Calculated properties

SnGeSb₄S₈ (#1) / PBE / density ρ 3.782 g/cm3 / average nearest-neighbor distance 2.455 angstrom / a 5.741 angstrom / b 6.333 angstrom / c 11.86 angstrom / d_avg (S site to first-shell neighbours) 2.894 angstrom
CuP2 (P21/c) / PBE / volume per atom 16.3 A^3/atom; vs experiment: volume = 16.14 Å³/atom (diffraction)
alpha-selenium monobromide, at p = 6 GPa / rev-vdW-DF2 / volume per atom 23.3 A^3/atom; vs experiment: SeBr (Aea2) at ambient pressure: volume = 31.48 Å³/atom (diffraction)
Zr₂HfO₆ (#5) / PBEsol / volume per atom 24.8 A^3/atom
Pb₂SSe, free-standing 2D crystal / PBEsol (remark: doubtful) / average in-plane Young's modulus of the sheet 42.50 N/m
GaS (gallium(II) sulfide) (#186) / PBE+D3(BJ) / hole effective mass (harmonic mean over directions) 0.388 m0
Cd2SnGeO6 (R3) / PBE+rVV10L (remark: doubtful: it includes the strain energy of another functional's geometry) / formation energy from the elements -1.45 eV atom⁻¹
MnRu3Si3 (Pnma) / PBE / net spin moment 0.25 μB per atom
Nb₂TaAsO₁₀ (#6), -3% uniaxial deformation along [010], cell otherwise fixed / PBEsol / effective mass of electrons 0.82 m0
GeSi₃O₈ (#143), +0.8% uniaxial strain parallel to [0001] / PBE+D3(BJ) / hole effective mass (harmonic mean over directions) 1.944 m0
TaSiCSn (#25) / PBEsol / average vF 3.833 10⁵ m/s
2H-niobium disulfide, at p = 0.5 GPa / LDA (VWN) / average DOS within approximately ±0.2 eV of the Fermi level 0.880 states/eV per atom